DFT results

M06-SX run on orthorhombic Cd6MgZnS6Se2 (Fmm2), (010) biaxial strain, ε = +1.2% finished: computed energy band gap = 2.10 eV
HSE run on tetragonal Pb2RuTaO6 (P4/mmm), P = 10 GPa finished: computed energy band gap = 0.00 eV
GW (G0W0 from r²SCAN) run on Mo2S2SeTe, two-dimensional structure, +0.8% in-plane biaxial strain finished: computed energy band gap = 2.16 eV
GGA-PBEsol run on orthorhombic Fe2Co4Si3Ge (Pmm2), ε_[001] = +1%, uniaxial finished: computed energy band gap = 0.00 eV
GGA-PBEsol run on Cu8Ga (I4/mmm), +2% uniaxial strain along [001] finished: computed energy band gap = 0.00 eV
evGW@r²SCAN run on monoclinic BiSbS3 (C2/m) finished: computed energy band gap = 1.69 eV
r²SCAN run on rhombohedral SrNiCl6 (R-3) finished: computed energy band gap = 0.90 eV
SCAN run on trigonal NiAuAl4 (P3m1), same cell size and shape as NiCuAl4 finished: computed energy band gap = 0.00 eV
r²SCAN+D3(BJ) run on 1T-HfSe2 (P-3m1) (remark: doubtful: two programs disagree under rev-vdW-DF2) finished: computed energy band gap = 0.82 eV; vs experiment: band gap = 1.13 eV (CdI2 type, indirect, optical absorption)
r²SCAN+D3(BJ) run on rhombohedral Sb3Te4 (R-3m) finished: computed energy band gap = 0.00 eV
HSE03 run on rhombohedral WB2 (R-3m) finished: computed energy band gap = 0.00 eV; vs experiment: WB2 (P63/mmc): band gap = 0 eV (metallic, no gap)
HSE run on orthorhombic CdAlBr5 (Immm) finished: computed energy band gap = 1.28 eV
WC run on rhombohedral SnSi5C6 (R3) finished: computed energy band gap = 2.27 eV
SCAN+rVV10 run on monoclinic Ga4Al3InAs6Sb2 (Cm), ε_[100] = -1.2%, uniaxial finished: computed energy band gap = 0.35 eV
HSE run on RuSi (Pmmn) finished: computed energy band gap = 0.00 eV; vs experiment: RuSi (P213): band gap = 0.26 eV (electrical transport)
TM run on monoclinic CsRbNa2Cd2O4 (C2), +2.4% (001) biaxial strain, out-of-plane dimension fixed finished: computed energy band gap = 1.21 eV